First-principles data

formula & symmetry & case & functional & remark & result & measured \\
\hline
C$_{5}$NTi$_{6}$ & P$\bar{3}$m1, trigonal & with the lattice vectors of Zr$_{6}$C$_{5}$N & vdW-DF-cx & - & density of states within about 0.4 eV of the Fermi level 0.247 states/eV per atom & - \\
Pb8S3Se5 & Pm & +0.8% biaxial strain in the (001) plane & rev-vdW-DF2 & doubtful & hole mass (harmonic mean over directions) 0.138 m_e & - \\
CSi$_{6}$Sn & P$\bar{4}$2m, tetragonal & +0.75% [001] uniaxial strain & rSCAN & - & energy relative to the unstrained cell 0.329 meV/atom; uniaxial stress, positive in tension 0.865 GPa & - \\
cuprite-type Ag$_{2}$O & - & - & RPBE & - & longitudinal speed of sound in a polycrystal 2.992 km/s; transverse speed of sound in a polycrystal 0.385 km/s; elastic Debye temperature 48.47 K & Debye temperature = 90 K \\
AlCsO$_{2}$ & Fd$\bar{3}$m, cubic & - & WC & - & bulk modulus 98 GPa & - \\
ordered Ga$_{0.75}$Al$_{0.25}$As$_{0.25}$Sb$_{0.75}$ & R3m, rhombohedral & - & PBE0 & - & calculated smallest direct gap 1.453 eV & - \\
MoS$_{3}$SeTi & P3m1, trigonal & - & DFT (PBE) & doubtful: it includes the strain energy of another functional's geometry & formation energy -0.92 eV per atom & - \\
GeO$_{4}$Ti & P6$_{3}$mc, hexagonal & - & DFT (r2SCAN) & - & volume 22.5 Å³ per atom & - \\
beta-Mg$_{2}$O$_{4}$Si & - & +1% [001] uniaxial strain & DFT (PBEsol) & - & calculated band gap 4.57 eV & unstrained Mg2O4Si (forsterite, Pnma): band gap = 8.7 eV (300 K, normal-incidence specular reflectance) \\
Au$_{2}$CuGe$_{3}$ & P$\bar{3}$m1, trigonal & - & SevenNet-l3i5 (machine-learned potential) & - & elastic constant C44 11.85 GPa; Poisson's ratio (Hill average) 0.452 & - \\
Hg6SSe2Te3 & P3m1 & - & PET-OMat-S (machine-learned potential) & - & elastic constant C44 11.77 GPa; Poisson's ratio (Hill average) 0.336; longitudinal speed of sound in a polycrystal 2.709 km/s; transverse speed of sound in a polycrystal 1.345 km/s; elastic Debye temperature 139.9 K & - \\
wurtzite HgSe & P63mc & - & DFT (PBEsol) & - & density 7.991 g/cm³; mean distance to the nearest neighbour 2.660 Å; lattice constant a 4.346 Å; lattice constant c 7.105 Å; mean distance from the Hg site to its 4 nearest neighbours 2.662 Å & HgSe (sphalerite, F-43m): density = 8.25 g/cm³ \\
BePbSeS & Pmm2 & - & DFT (PBEsol) & - & formation energy -0.44 eV per atom & - \\
NiS$_{4}$V$_{2}$ & C2/m, monoclinic & - & r²SCAN+rVV10 & - & density of states within about 0.2 eV of the Fermi level 0.665 states/eV per atom & - \\
O$_{6}$Pb$_{2}$ScTa & P4/mmm, tetragonal & - & hybrid DFT (HSE06) & - & calculated smallest direct gap 3.119 eV & - \\
HfMgO$_{7}$Si$_{2}$ & C2, monoclinic & +3% [010] uniaxial strain & DFT (PBE) & - & energy relative to the unstrained cell 5.079 meV/atom; uniaxial stress, positive in tension 4.827 GPa & - \\
CCr$_{2}$N$_{2}$Zr & I4mm, tetragonal & -1.2% (001) biaxial strain & PET-OMat-S (machine-learned potential) & - & energy relative to the unstrained cell 3.862 meV/atom; mean in-plane stress, positive in tension -4.967 GPa & - \\
Na4MnF7 & I-4m2 & - & PBE+U & - & volume 15.5 Å³ per atom & - \\
AgHf$_{2}$ & I4/mmm, tetragonal & (001)-plane biaxial strain: +3%, cell clamped out of plane & DFT (PBEsol) & - & mean distance to the nearest neighbour 3.027 Å; shortest distance from Ag to its first shell of neighbours 3.027 Å; longest distance from Ag to its first shell of neighbours 3.273 Å & - \\
ordered GaTe$_{0.5}$S$_{0.5}$ & Fmmm, orthorhombic & under 4 GPa & DFT (PBEsol) & - & volume 21.3 Å³ per atom & - \\
AlC$_{2}$CdLu & P$\bar{4}$m2, tetragonal & - & HSE06@PBE & - & calculated smallest direct gap 1.888 eV & - \\
anatase-type O$_{2}$Sn & I4$_{1}$/amd, tetragonal & -1% [110] uniaxial strain & HSE06@PBE & - & calculated band gap 3.27 eV & unstrained O2Sn (P42/mnm): band gap = 3.6 eV (300 K, optical) \\
Co$_{2}$RuSi$_{6}$ & P$\bar{3}$m1, trigonal & -1.5% [0001] uniaxial strain & DFT (PBEsol) & - & lattice constant a 3.791 Å; lattice constant c 9.510 Å; density 5.435 g/cm³; mean distance to the nearest neighbour 2.282 Å; shortest distance from Ru to its first shell of neighbours 2.416 Å; longest distance from Ru to its first shell of neighbours 2.491 Å & - \\
AuPd$_{3}$ & Pm$\bar{3}$m, cubic & with the lattice vectors of AuCu$_{3}$ & DFT (PBE) & - & calculated band gap 0.00 eV & - \\